- CuAl2-type Ta<sub>2</sub>Ni: PET-OMat-S (machine-learned potential) formation energy -0.24 eV per atom
- Al<sub>3</sub>BN<sub>4</sub>, two-dimensional crystal: PBE nearest-neighbor distance averaged over all atoms 1.624 Å, geometric thickness (center to center of the outermost atoms) 0.000 Å, cell parameter a 5.956 Å, mean nearest-neighbour (NN) distance of boron for a coordination number of 3 1.522 Å, mean nearest-neighbour (NN) distance of aluminum for a coordination number of 3 1.791 Å
- ordered In<sub>0.5</sub>Ga<sub>0.5</sub>Se [R3m]: PBE calculated E<sub>g</sub> 0.34 eV
- Ge [R-3m], neutral hydrogen interstitial defect, biaxially strained by +2% in the (111) plane, supercell of 32 atoms, pure-element chemical potentials: LDA (remark: doubtful: it includes the strain energy of another functional's geometry) E<sub>form</sub> 0.71 eV
- Sb<sub>2</sub>O<sub>5</sub> [Cmcm]: SevenNet-0 (machine-learned potential) atomic volume 14.3 Å³ per atom; vs lab value: Sb2O5 (C2/c): volume 11.37 Å³/atom (diffraction)
- Fe<sub>3</sub>Co<sub>2</sub>Al [P4/mmm], neutral vacant iron site (8-fold site), 24-atom supercell, elemental reference states: r²SCAN+rVV10 (remark: doubtful: it includes the strain energy of another functional's geometry) E<sub>form</sub> 2.15 eV
- monoclinic CoGe, (100) slab, 11.4 Å thick film: PBEsol vacuum work function 4.56 eV
- ordered Bi<sub>2</sub>Se<sub>1.5</sub>STe<sub>0.5</sub> [Cm]: PBE (remark: doubtful: it includes the strain energy of another functional's geometry) mixing energy relative to Bi<sub>4</sub>Se<sub>5</sub>Te and Bi<sub>4</sub>S<sub>5</sub>Te in the C2/m structure 2.410 meV atom⁻¹
- LaNiBP [P4/nmm], (100) surface, 10.1 Å film: MACE-MPA-0 (machine-learned potential) E<sub>surf</sub> 1.01 J/m²
- InGaNAs [P3m1], (11-20) slab, 3.8 Å thick film: PBE electron affinity 3.63 eV
- SnSi3 [R-3m], In substituting for Sn, 1 in 8: PBEsol energy of substitution 0.36 eV
- KRbSn2O3 [R-3m]: PBE+D3(BJ) (remark: doubtful: the cell and its end members may not have kept one structure) mixing energy relative to Rb<sub>2</sub>Sn<sub>2</sub>O<sub>3</sub> and K<sub>2</sub>Sn<sub>2</sub>O<sub>3</sub> in the R-3m structure 3.522 meV atom⁻¹
- ordered Mg<sub>0.5</sub>Zn<sub>0.5</sub>O [R-3m], (11-20) slab, 6.0 Å thick film: MACE-MPA-0 (machine-learned potential) E<sub>surf</sub> 1.66 J/m²
- PtNiSe<sub>2</sub> [R3m], two-dimensional crystal, 4 monolayers: PBE+D3(BJ) average DOS within approximately ±0.2 eV of the Fermi level 0.573 states/eV per atom
- 4H-SiC [P63mc], (10-10) surface, 8.0 Å film, hydrogen-capped: LDA electron affinity 2.19 eV
- Zr<sub>2</sub>CS MAX phase, (11-20) slab, 6.8 Å thick film: revPBE vacuum work function 2.89 eV
- TlBiSeTe [R3m], (11-20) slab, 4.3 Å thick film: HSEsol calculated direct band gap 1.760 eV
- chalcopyrite CuInSe<sub>2</sub>, (110) slab, 12.2 Å thick film: LDA (remark: doubtful: it includes the strain energy of another functional's geometry) E<sub>surf</sub> 0.52 J/m²
- ordered In<sub>0.6</sub>Ga<sub>0.4</sub>P [I-4m2], (100) slab, 4.1 Å thick film: PBE ionisation energy 5.33 eV
- ordered Mg<sub>0.25</sub>Cd<sub>0.25</sub>Zn<sub>0.5</sub>Se<sub>0.5</sub>S<sub>0.5</sub> [Cm]: PBEsol density 4.426 g/cm3, nearest-neighbor distance averaged over all atoms 2.395 Å, cell parameter a 14.77 Å, b lattice parameter 4.029 Å, lattice parameter c 6.972 Å, conventional unit-cell parameter β 117.7 deg
- marcasite-type RuAs2 [Pnnm], (010) surface, 15.4 Å film: PBEsol E<sub>surf</sub> 1.60 J/m²
- HfZrO4 [Pc]: HSE06@PBE calculated E<sub>g</sub> 5.95 eV
- Ga<sub>3</sub>AsSb<sub>2</sub> [P3m1]: RPBE (remark: doubtful) average DOS within approximately ±0.4 eV of the Fermi level 0.039 states/eV per atom
- Si<sub>3</sub>C [R3m]: r²SCAN formation energy 0.28 eV per atom